Simulation summary

BiLi$_2$RbBr$_3$Cl$_3$ in P1 by AM05 → volume per atom 31.4 A^3/atom
AlTaHf$_2$C$_4$ in Pmmm by PBEsol → volume per atom 11.4 A^3/atom
In2AuAlSb2P2 in P1 by PBEsol → volume per atom 25.7 A^3/atom
Cu3Au-type Cu$_3$Pd by optB88-vdW → volume per atom 13.2 A^3/atom [observed: volume = 12.56 Å³/atom (diffraction)]
white phosphorus in P$\bar{1}$ by rVV10 → volume per atom 25.9 A^3/atom [observed: volume = 26.47 Å³/atom (158 K, diffraction)]
WVNbSi$_6$ in Fmm2 by r2SCAN+SOC → volume per atom 13.6 A^3/atom
1T-hafnium disulfide in P$\bar{3}$m1, -0.75% biaxial strain in the (0001) plane by r2SCAN+D3(BJ) → volume per atom 21.9 A^3/atom
Ga$_3$IrLa in I4mm by PBEsol → volume per atom 19.4 A^3/atom